Calculated properties

SevenNet-0 (machine-learned potential) run on diiron trioxide (Fe2O3) (Ia-3, #206) finished: mean atomic volume = 11 Å³ per atom [experiment: Fe2O3 (R-3c): volume = 10.06 Å³/atom (diffraction)]
PBEsol run on Al8Pt6Si (R-3, #148) finished: mean atomic volume = 16 Å³ per atom
PET-MAD-S 1.6 (machine-learned potential) run on NbZrO4 (R-3m, #166) finished: mean atomic volume = 11 Å³ per atom
r2SCAN run on In2AgSb (P4/mmm, #123) finished: mean atomic volume = 26 Å³ per atom
rev-vdW-DF2 run on Al2Ga6Se5S3 (P3m1, #156) finished: mean atomic volume = 24 Å³ per atom
PET-OMat-S (machine-learned potential) run on GaAlCoY (Cmc21, #36) finished: mean atomic volume = 18 Å³ per atom
LDA run on LaSH (P-6m2, #187), pressure: 12 GPa finished: mean atomic volume = 16 Å³ per atom
rev-vdW-DF2 run on AlGa7Te3Se5 (P3m1, #156), (0001) plane strained biaxially by +0.75% finished: mean atomic volume = 27 Å³ per atom
MACE-MPA-0 (machine-learned potential) run on Ni2PdLu3 (P4/mmm, #123), (100) plane strained biaxially by -2% finished: mean atomic volume = 18 Å³ per atom
SCAN run on HfLi2K2S4 (C2/m, #12) finished: mean atomic volume = 21 Å³ per atom
HSE06 run on Ga4Ti2Hf (Immm, #71) finished: mean atomic volume = 16 Å³ per atom
PBEsol run on Be2SeS (P-4m2, #115) finished: mean atomic volume = 15 Å³ per atom